Computed values

Q: What does MACE-MPA-0 (machine-learned potential) give for neutral Ga on the In site (site 1 of 2) in monoclinic In<sub>2</sub>Ga<sub>3</sub>AlAs<sub>6</sub> (space group Cm) (supercell size: 36 atoms, reference: pure elements)?
A: The formation enthalpy is -0.3 eV.

Task: estimate the PBE+D3(BJ) result for an isolated sheet of monoclinic ordered SnS<sub>0.5</sub>Se<sub>1.5</sub> (space group Pm) (2 monolayers).
Answer: energy of cleavage 0.4 J/m2

When PbTe (Fm-3m) is measured, the electron affinity is 4.6 eV (photoemission).
Task: estimate the DFT-PBEsol result for the (0 0 1) facet of B1 lead(II) telluride (film 6.4 angstroms in thickness).
Answer: conduction band minimum below the vacuum level 3.3 eV

Q: What does DFT-PBEsol give for the (001) surface of rutile GeO2 (space group P42/mnm) (5.8 Å film) (remark: doubtful)?
A: The surface energy is 1.5 J/m2.

Q: What does DFT-PBEsol give for the (1 1 0) facet of cubic titanium dihydride (film 7.8 angstroms in thickness) (remark: doubtful: it includes the strain energy of another functional's geometry)?
A: The surface energy is 1.9 J/m2.

Q: What does DFT-PBEsol give for monoclinic Pb<sub>5</sub>ZnTe<sub>6</sub> (space group C2/m)?
A: The mean atomic volume is 32 Å³ per atom.

Task: estimate the rev-vdW-DF2 result for Al2Ga2NAs3 (space group C2).
Answer: electron effective mass 0.06 m_e

Task: estimate the DFT-PBEsol result for a N-on-C substitution in a sheet of YCI (12.5% N doping).
Answer: density of states within about 0.4 eV of the Fermi energy 0.233 states/eV per atom

Task: estimate the r²SCAN+D3(BJ) result for an As-on-Te substitution (site 5 of 5) in monoclinic Sb<sub>6</sub>SeTe<sub>8</sub> (space group Cm) (4.17% As doping).
Answer: unit-cell parameter a 7.343 Å, b lattice parameter 12.63 Å, c 10.51 Å, avg. dopant–NN distance (6 neighbors) 2.964 Å and ΔV<sub>atom</sub>/V<sub>atom</sub> -1.681 %

Task: estimate the DFT-PBE result for the (010) surface plane of Na4SbVAs4 (space group I222, No. 23) (7.0 Å thick).
Answer: VBM depth below vacuum 3.8 eV

Q: What does DFT-PBEsol give for a neutral W vacancy defect in trigonal ZrWC (space group P3m1) (supercell of 27 atoms)?
A: The density of states within about 0.4 eV of the Fermi energy is 0.596 states/eV per atom.

Task: estimate the PET-OMAD-S (machine-learned potential) result for rhombohedral GaAlAsSb (space group R3m).
Answer: elastic constant C<sub>44</sub> 28.13 GPa, ν<sub>VRH</sub> 0.264, Vickers hardness H<sub>V</sub> from an empirical formula 4.588 GPa, longitudinal sound velocity v<sub>l</sub> (polycrystalline) 4.494 km s⁻¹, shear sound speed (polycrystalline) 2.544 km s⁻¹ and Debye temperature from elastic wave velocities 284.5 K